When AuCoS2 (R-3m) is calculated with SCAN+rVV10, the mean atomic volume is 16.6 Å³/atom.
We ran vdW-DF2 on Sn3Si5GeC3 (Cm) (-1.5% isotropic strain within the (001) plane) and found that its calculated energy gap is 0.00 eV.
We ran r2SCAN on Fe8CoNi3 (C2/m) and found that its magnetic moment is 2.27 μB per atom.
When Sc4PSb3 (Cmmm) is calculated with HSE06, the Debye temperature from elastic constants is 343.0 K.
We ran LDA on BaCaPd2O6 (Amm2) and found that its enthalpy of formation is -1.81 eV atom⁻¹.
When TiTa2Mn (P4/mmm) is calculated with r2SCAN, the electronic density of states near the Fermi level (within about 0.2 eV) is 0.908 states/eV per atom and the average band velocity magnitude at E_F is 4.098 10⁵ m/s.
When V3Cr2W7 (Immm) (+3.6% (100) biaxial strain, out-of-plane dimension fixed) is calculated with HSE12s, the electronic density of states near the Fermi level (within about 0.4 eV) is 0.478 states/eV per atom, the ΔE vs. the undeformed cell is 70.48 meV per atom and the average in-plane stress (σ_xx + σ_yy)/2 (tensile > 0) is 20.11 GPa.
When Ni3Ag (C2/m) is calculated with EAM (force field), the mean atomic volume is 12.8 Å³/atom.
When TiPdGe (P-62m) (+1% uniaxial strain along [11-20]) is calculated with HSE06, the electronic density of states near the Fermi level (within about 0.2 eV) is 0.209 states/eV per atom, the ΔE vs. the undeformed cell is 0.783 meV per atom and the σ (uniaxial, tension positive) is 1.635 GPa.
We ran PBEsol on SrLaIr (P3m1) and found that its K_0 is 26 GPa.
When V6C3N (R3) is calculated with r2SCAN, the ρ_ph(300 K) in the ab plane is 103.6 μΩ-cm, the 300 K lattice-scattering resistivity along c is 49.65 μΩ-cm, the electron-phonon coupling constant λ is 0.853 and the electron mean free path at 300 K is 1.782 nm.
We ran PBEsol on LiZn2GaO4 (I-42m) and found that its calculated direct gap E_g,dir is 1.787 eV.
We ran PBEsol on In4BAs4Sb (R3m) and found that its enthalpy of formation is 0.11 eV atom⁻¹.
When In4S4TeSe (Imm2) is calculated with r2SCAN, the lattice parameter along the a axis is 7.429 Å, the b-axis length is 7.600 Å, the c-axis lattice parameter is 11.25 Å, the theoretical density is 4.153 g/cm^3 and the mean nearest-neighbour distance is 2.511 Å.
When molybdenum digermanide (Fddd) is calculated with HSE06, the mean atomic volume is 15.1 Å³/atom. When MoGe2 (Pnma) is measured, the volume is 15.65 Å³/atom (diffraction).
We ran r2SCAN on stannite Cu2ZnGeTe4 and found that its mean atomic volume is 27.2 Å³/atom.